Computed values

[r2SCAN+D3(BJ)] wurtzite-derived Mg2PN3, uniaxially strained by -1% along [001] (remark: without LO-TO splitting): highest-frequency Γ mode without LO–TO splitting = 1014 1/cm
[r2SCAN meta-GGA] Ag2Rh5 (space group I4/mmm, tetragonal), uniaxially strained by +2% along [001] (remark: without LO-TO splitting): highest-frequency Γ mode without LO–TO splitting = 226 1/cm
[r2SCAN meta-GGA] SnGeS4 (space group I-4), +1.5% biaxial strain in the (100) plane (remark: without LO-TO splitting): highest-frequency Γ mode without LO–TO splitting = 389 1/cm
[HISS] Ti3CO8 (space group P1, triclinic) (remark: without LO-TO splitting): highest-frequency Γ mode without LO–TO splitting = 1190 1/cm
[SevenNet-l3i5 (machine-learned potential)] In2GaAlSb4 (space group R3m, rhombohedral) (remark: without LO-TO splitting): highest-frequency Γ mode without LO–TO splitting = 261 1/cm
[r2SCAN meta-GGA] monoclinic NiWO4, under biaxial strain of +1% in the (001) plane (remark: not the ground state; without LO-TO splitting): highest-frequency Γ mode without LO–TO splitting = 869 1/cm [measured: unstrained NiWO4 (P2/c): highest zone-centre phonon 887 cm⁻¹ (powder, Raman scattering)]
[r2SCAN meta-GGA] WRu3 (space group P4/mmm, tetragonal) (remark: without LO-TO splitting): highest-frequency Γ mode without LO–TO splitting = 210 1/cm
[r2SCAN+D3(BJ)] ZrTi2SnS8 (space group P2/m, monoclinic) (remark: without LO-TO splitting): highest-frequency Γ mode without LO–TO splitting = 381 1/cm
[GFN1-xTB (tight binding)] Ga4N3Sb (space group P3m1, trigonal), lattice fixed to that of Ga4N3As (remark: without LO-TO splitting): highest-frequency Γ mode without LO–TO splitting = 475 1/cm
[DFT (PBEsol)] In2C3N6 (space group C2/m, monoclinic), uniaxially strained by +3% along [100] (remark: without LO-TO splitting): highest-frequency Γ mode without LO–TO splitting = 2089 1/cm
[MACE-MPA-0 (machine-learned potential)] Sc6O (space group P-31m, trigonal) (remark: without LO-TO splitting): highest-frequency Γ mode without LO–TO splitting = 375 1/cm
[DFT-LDA] Zn3Al (space group I4/mmm, tetragonal) (remark: without LO-TO splitting): highest-frequency Γ mode without LO–TO splitting = 285 1/cm
[DFT (PBEsol)] Ba2GaTaO6 (space group Fm-3m) (remark: without LO-TO splitting): highest-frequency Γ mode without LO–TO splitting = 787 1/cm
[PET-OMat-S+D3(BJ) (machine-learned potential)] LiCuHfBr6 (space group R3) (remark: without LO-TO splitting): highest-frequency Γ mode without LO–TO splitting = 257 1/cm
[DFT (PBEsol)] Fe2RuAl3 (space group P4/mmm, tetragonal) (remark: without LO-TO splitting): highest-frequency Γ mode without LO–TO splitting = 348 1/cm
[r2SCAN meta-GGA] ScPtCuZn (space group I-4m2, tetragonal), lattice fixed to that of ScPtPdZn (remark: without LO-TO splitting): highest-frequency Γ mode without LO–TO splitting = 257 1/cm